- zinc-blende AlAs (F-43m): PET-OMat-S+D3(BJ) (machine-learned potential) volume per atom 22.8 A^3/atom; vs expt.: volume 22.67 Å³/atom (diffraction)
- In2YAl3N6 (Cm): PBEsol harmonic mean of the directional hole effective masses 1.348 m_e
- rhombohedral AlInO3 (R3c), +1.5% [1-100] uniaxial strain, lateral dimensions fixed: PBEsol mean nearest-neighbour (NN) spacing 1.942 Å, shortest bond length from O to its first coordination sphere 1.894 Å, maximum first-shell bond length around oxygen 2.300 Å
- InGaAlSb3 (P3m1): PBEsol (remark: without LO-TO splitting) maximum zone-center phonon frequency (no LO-TO splitting) 313 cm⁻¹
- tetragonal Cd3S2Se (I-4m2): HSE06+D3(BJ) calculated VBM–CBM gap 1.92 eV
- rhombohedral LiBiO3 (lithium bismuthate) (R-3c), using the LiNbO3 cell parameters: PBEsol (remark: without LO-TO splitting) maximum zone-center phonon frequency (no LO-TO splitting) 746 cm⁻¹
- monoclinic Mo3WS6Se2 (Cm): GLLB-SC calculated VBM–CBM gap 1.27 eV
- monoclinic LiAuTe4 (P2/c): PBEsol0 calculated VBM–CBM gap 1.29 eV
- tetragonal Ni2CrMo (P4/mmm): PBE (remark: doubtful) volume per atom 12.2 A^3/atom
- tetragonal Ti2PbSrO6 (P4/mmm): r2SCAN (remark: doubtful) harmonic mean of the directional hole effective masses 1.409 m_e
- monoclinic Ga2In4P3As3 (Cm): PET-OMAD-S (machine-learned potential) lowest ω_opt(Γ) (< 0 if imaginary) 47.35 cm⁻¹
- rhombohedral WNbC2 (R-3m): LAK electronic DOS in a window of about ±0.2 eV centered on the Fermi energy 0.393 states/eV per atom, average Fermi velocity 7.416 10⁵ m/s